1. rhombohedral silver bismuth selenide (R-3m), at a pressure of 1.5 GPa: r2SCAN meta-GGA threshold energy for strong absorption (10 per micrometer) 1.616 eV, reflectivity R(λ = 589 nm) 59.33 %, n(589 nm) 6.904, extinction coefficient κ (λ = 589 nm) 2.329, n(193 nm) 1.018, extinction coefficient κ (λ = 193 nm) 1.487
2. YCsO<sub>2</sub> (P6<sub>3</sub>/mmc): RS-DDH threshold energy for strong absorption (10 per micrometer) 5.356 eV, reflectivity R(λ = 589 nm) 8.722 %, n(589 nm) 1.838, extinction coefficient κ (λ = 589 nm) 0.000, n(193 nm) 2.097, extinction coefficient κ (λ = 193 nm) 0.266
3. BiF3 (Cmcm): TASK threshold energy for strong absorption (10 per micrometer) 7.160 eV, reflectivity R(λ = 589 nm) 6.938 %, n(589 nm) 1.715, extinction coefficient κ (λ = 589 nm) 0.000, n(193 nm) 2.127, extinction coefficient κ (λ = 193 nm) 0.000; vs measured: BiF3 (cubic, Fm-3m): refractive index = 1.74 (at 589 nm)
4. CdPb<sub>3</sub>SSe<sub>3</sub> (Imm2), ordering with Imm2 symmetry, 50% of pairs unlike: M06 threshold energy for strong absorption (10 per micrometer) 2.408 eV, reflectivity R(λ = 589 nm) 36.40 %, n(589 nm) 4.028, extinction coefficient κ (λ = 589 nm) 0.233, n(193 nm) 1.081, extinction coefficient κ (λ = 193 nm) 2.051
5. Y<sub>3</sub>AsS<sub>3</sub> (Cm), fixed In<sub>3</sub>AsS<sub>3</sub> cell: sX-LDA threshold energy for strong absorption (10 per micrometer) 2.348 eV, reflectivity R(λ = 589 nm) 25.09 %, n(589 nm) 3.002, extinction coefficient κ (λ = 589 nm) 0.119, n(193 nm) 1.794, extinction coefficient κ (λ = 193 nm) 1.669
6. TiZr2S5Se (Cm): r2SCAN+D3(BJ) threshold energy for strong absorption (10 per micrometer) 1.446 eV, reflectivity R(λ = 589 nm) 40.03 %, n(589 nm) 3.637, extinction coefficient κ (λ = 589 nm) 1.660, n(193 nm) 1.964, extinction coefficient κ (λ = 193 nm) 1.907
7. MgHg<sub>2</sub>S<sub>3</sub> (Cc): r2SCAN0 threshold energy for strong absorption (10 per micrometer) 2.772 eV, reflectivity R(λ = 589 nm) 18.25 %, n(589 nm) 2.492, extinction coefficient κ (λ = 589 nm) 0.000, n(193 nm) 2.144, extinction coefficient κ (λ = 193 nm) 1.096
8. nickel tantalate (Cmmm): r2SCAN meta-GGA (remark: not the ground state) threshold energy for strong absorption (10 per micrometer) 3.148 eV, reflectivity R(λ = 589 nm) 18.87 %, n(589 nm) 2.536, extinction coefficient κ (λ = 589 nm) 0.023, n(193 nm) 1.936, extinction coefficient κ (λ = 193 nm) 1.281
9. orthorhombic silicon disulfide (Ibam), (010) plane strained biaxially by -4.5%, remaining dimensions unchanged: RS-DDH (remark: doubtful: the result may owe much to the strain of another method's geometry) threshold energy for strong absorption (10 per micrometer) 5.791 eV, reflectivity R(λ = 589 nm) 12.90 %, n(589 nm) 2.121, n(193 nm) 2.755, extinction coefficient κ (λ = 193 nm) 0.345
10. Ca<sub>5</sub>B<sub>3</sub>O<sub>9</sub>F (Cm), +6.75% [100]/[010] shear strain: r2SCAN meta-GGA threshold energy for strong absorption (10 per micrometer) 6.807 eV, reflectivity R(λ = 589 nm) 6.669 %, n(589 nm) 1.696, extinction coefficient κ (λ = 589 nm) 0.000, n(193 nm) 2.069, extinction coefficient κ (λ = 193 nm) 0.092
11. AgRbK<sub>2</sub>Cl<sub>4</sub> (P2/m): r2SCAN meta-GGA threshold energy for strong absorption (10 per micrometer) 5.499 eV, reflectivity R(λ = 589 nm) 6.572 %, n(589 nm) 1.690, extinction coefficient κ (λ = 589 nm) 0.000, n(193 nm) 2.014, extinction coefficient κ (λ = 193 nm) 0.432
12. ordered Sc<sub>0.2</sub>Al<sub>0.8</sub>N (Immm), biaxially strained by -2.4% in the (001) plane: r2SCAN meta-GGA threshold energy for strong absorption (10 per micrometer) 4.433 eV, reflectivity R(λ = 589 nm) 17.80 %, n(589 nm) 2.460, extinction coefficient κ (λ = 589 nm) 0.001, n(193 nm) 2.652, extinction coefficient κ (λ = 193 nm) 0.681; vs measured: Sc0.2Al0.8N (wurtzite, P63mc): refractive index = 2.124 (film, at 1550 nm, in the basal plane, prism coupling)
13. Bi<sub>2</sub>Ge<sub>2</sub>O<sub>7</sub> (C2/m): r2SCAN meta-GGA threshold energy for strong absorption (10 per micrometer) 3.994 eV, reflectivity R(λ = 589 nm) 13.88 %, n(589 nm) 2.187, extinction coefficient κ (λ = 589 nm) 0.000, n(193 nm) 2.125, extinction coefficient κ (λ = 193 nm) 1.332
14. ordered Cd<sub>0.25</sub>Zn<sub>0.75</sub>O (P-4m2), biaxially strained by -2.25% in the (001) plane: PBE0 threshold energy for strong absorption (10 per micrometer) 2.672 eV, reflectivity R(λ = 589 nm) 12.81 %, n(589 nm) 2.115, extinction coefficient κ (λ = 589 nm) 0.000, n(193 nm) 1.846, extinction coefficient κ (λ = 193 nm) 0.392
15. TlSrF3 (Pm-3m), on the lattice of TlYbF3: HSE06 hybrid DFT threshold energy for strong absorption (10 per micrometer) 5.821 eV, reflectivity R(λ = 589 nm) 6.436 %, n(589 nm) 1.680, extinction coefficient κ (λ = 589 nm) 0.000, n(193 nm) 2.185, extinction coefficient κ (λ = 193 nm) 0.334
16. CuCNSe (P63mc): r2SCAN meta-GGA threshold energy for strong absorption (10 per micrometer) 3.379 eV, reflectivity R(λ = 589 nm) 17.34 %, n(589 nm) 2.427, extinction coefficient κ (λ = 589 nm) 0.000, n(193 nm) 1.744, extinction coefficient κ (λ = 193 nm) 0.686